Computed values

We ran HSEsol on a neutral S-site vacancy in MoWSTe$_{3}$ in P3m1, No. 156 (simulation box of 24 atoms) (remark: doubtful: the step to a band edge, which was taken from another method's bands, may not hold here) and found that its theoretical gap between filled and empty levels is 0.000 eV.

When 3C-carborundum is calculated with HSE06, the theoretical band gap is 2.25 eV. As measured, SiC (F-43m) has a band gap of 2.3 eV.

We ran PBE on Ga$_{2}$In$_{2}$PAs$_{2}$Sb in Pmm2, No. 25 (remark: doubtful: it includes the strain energy of another functional's geometry) and found that its energy of mixing from In4PAs2Sb and Ga4PAs2Sb in the Pmm2 structure is 22.25 meV/atom.

We ran PBE+D3(BJ) on a neutral Al self-interstitial in SbAlSe$_{3}$ in P3m1, No. 156 (35-atom simulation cell, with respect to the elemental phases) and found that its formation energy is 0.17 eV.

When a neutral Mo-site vacancy in TaMoS$_{4}$ in P-6m2, No. 187 (24-atom simulation cell, with respect to the elemental phases) is calculated with LDA (remark: doubtful: it includes the strain energy of another functional's geometry), the formation energy is 6.93 eV.

We ran PBE on Y at the Hf position (site 3 of 3) in NbTaHf$_{2}$C$_{4}$ in C2/m, No. 12 (doped with 25% yttrium) and found that its density of states within about 0.4 eV of the Fermi level is 0.280 states/eV per atom.

We ran PBE on Zn$_{2}$STe(11-20) in R3m, No. 160 (6.1-Å-thick slab) and found that its electron affinity is 3.68 eV.

We ran PBE0 on a neutral Ba-site vacancy (site 2 of 2) in Ti$_{3}$SrBa$_{2}$O$_{9}$ in P4mm, No. 99 (simulation box of 30 atoms) (remark: doubtful) and found that its net spin moment of the cell is 0.496 μB and its largest spin moment on one atom is 0.077 μB.

We ran PBE on a neutral O vacancy (site 3 of 5) in SiO2 in C2 (24-atom cell, Si-rich) (remark: doubtful: it includes the strain energy of another functional's geometry) and found that its formation energy is 1.19 eV.

We ran PBEsol on ZrHf(11-20) in P-6m2, No. 187 (9.5-Å-thick slab) (remark: doubtful) and found that its density of states within about 0.2 eV of the Fermi level is 0.901 states/eV per atom.

We ran r²SCAN+rVV10 on TiZr$_{3}$Hf$_{2}$N$_{6}$ in P3m1, No. 156 and found that its density of states within about 0.4 eV of the Fermi level is 0.323 states/eV per atom.

When a neutral Zn vacancy (site 2 of 3) in CdZn6O7 in C2/m (42-atom cell) is calculated with PBE (remark: doubtful: the moment doesn't fit the electron count, so bands are partly filled on this k-mesh), the net spin moment of the cell is 1.68 μB and the largest spin moment on one atom is 0.109 μB.

We ran WC on the (10-10) surface of wurtzite MgTe in P63mc (4.0 Å film) and found that its ionization potential is 5.85 eV.

When a neutral Ge-site vacancy in Ta$_{4}$GeC$_{3}$ in P-43m, No. 215 (simulation box of 64 atoms) is calculated with optB88-vdW, the density of states within about 0.4 eV of the Fermi level is 0.458 states/eV per atom.

When a sheet of GeCr2SiTe6 in R3 (2 layers) is calculated with MACE-MPA-0+D3(BJ) (machine-learned potential), the cleavage energy is 0.47 J/m².

When a sheet of beta-anhydrous magnesium chloride (1 monolayer) is calculated with SevenNet-l3i5+D3(BJ) (machine-learned potential), the cleavage energy is 0.20 J/m².

When LaSi$_{2}$NbO$_{8}$(100) in I-4m2, No. 119 (3.5-Å-thick slab) is calculated with WC, the ionization potential is 6.63 eV.

We ran HSE06@PBE on a neutral S vacancy in rock-salt MgS in Fm-3m (32-atom cell) and found that its theoretical widest gap near the Fermi level is 1.988 eV and its theoretical gap between filled and empty levels is 1.988 eV.

We ran PET-OMAD-S (machine-learned potential) on GaAl$_{2}$NP$_{2}$(11-20) in P3m1, No. 156 (5.5-Å-thick slab) and found that its surface energy is 0.83 J/m².

We ran PBEsol on TiHfS$_{4}$(010) in Pc, No. 7 (18.6-Å-thick slab) and found that its electron affinity is 5.35 eV.

We ran PBEsol on a neutral Ta-site vacancy in a sheet of NbTaS$_{2}$Se$_{2}$ (simulation box of 36 atoms) and found that its height between the outermost atoms is 3.397 Å, its mean outward shift of the defect site's first shell of neighbours is -0.050 Å and its largest shift of a host atom is 0.121 Å.

We ran r2SCAN on a sheet of In$_{4}$Te$_{2}$SeS and found that its formation energy is -0.56 eV per atom.

When HgPdCs$_{2}$ICl$_{5}$ in I4mm, No. 107 is calculated with PBE, the mean electron effective mass is 0.84 electron masses.

When PdLaKO$_{3}$(100) in C2/m, No. 12 (13.0-Å-thick slab) is calculated with PBE, the electron affinity is 2.55 eV.